compound & symmetry & system & observed & functional & atomic volume [Å^3/atom] \\
\hline
TiZrAl$_{4}$ & F$\bar{4}$3m, No. 216 & - & - & PBEsol & 16.6 \\
TiP-type HfAs & P6$_{3}$/mmc, No. 194 & +1% biaxial strain parallel to (0001) & - & PBEsol & 19.6 \\
C8H26In2N4 & P-1 & - & - & rVV10 & 8.9 \\
BaSrAgBi & F$\bar{4}$3m, No. 216 & - & - & r2SCAN & 34.9 \\
Ta2O5 & C2/m & +2.4% uniaxial strain along [001] & unstrained Ta2O5 (Pmmm): volume = 12.73 Å³/atom (diffraction) & PET-OMat-S (machine-learned potential) & 18.9 \\
Cu$_{2}$Ga$_{2}$Sn & P$\bar{3}$m1, No. 164 & - & - & HSE06 & 17.8 \\
NbWPtCu & Pmm2, No. 25 & at a pressure of 4 GPa & - & MACE-MPA-0 (machine-learned potential) & 14.9 \\
Ta$_{3}$NbW$_{2}$C$_{3}$ & P3m1, No. 156 & P3m1 configuration, 0% heteroatomic pairs & - & r2SCAN+SOC & 13.4 \\